DFT results

## TaNb2Al9 (C2/m), (100) surface, 4.3 Å thick layer
TASK results
work function: 4.00 eV

## cubic CdS (F-43m)
HSE06 results
incompressibility: 59 GPa
experiment: CdS (P63mc): bulk modulus = 62 GPa

## GeTe2 (I-4), gallium at the germanium position, 1 out of 10
vdW-DF3-opt1 results
remark: doubtful: it includes the strain energy of another functional's geometry
substitution energy: -0.65 eV

## ordered Cd0.8Zn0.2Te (Cm), (010) surface, 9.0 Å thick layer
rev-vdW-DF2 results
ionization energy: 5.32 eV

## Rh3Sn4 (R-3m), copper at the rhodium position (next to 2 Rh and 6 Sn), 1 out of 12
HSE06 results
substitution energy: 0.75 eV

## Cd3Zn2S4Te (Imm2), neutral zinc-on-cadmium antisite (site 1 of 3), pure-element reservoirs, 30-atom supercell
HSE06 results
ΔEf: -0.22 eV

## Ta3Mo2 (I4/mmm), (110) surface, 9.1 Å thick layer
r²SCAN+SOC results
work function: 4.71 eV

## V2CrB6 (P6/mmm), (10-10) surface, 13.3 Å thick layer
PBEsol results
work function: 5.38 eV